Calculated properties

| compound | symmetry | system | expt. | theory | calculated direct band gap [eV] |
|---|---|---|---|---|---|
| Zr3Cl4F2 | - | sheet, +1.5% uniaxial strain in its plane, at right angles to a shortest lattice vector | - | HSE06@PBE | 1.837 |
| SiO2 | No. 63 | +1% biaxial strain in the (100) plane, other dimensions held | unstrained SiO2 (P42/mnm): optical gap 8.75 eV (single crystal, 290 K, optical absorption threshold) | PBEsol | 5.436 |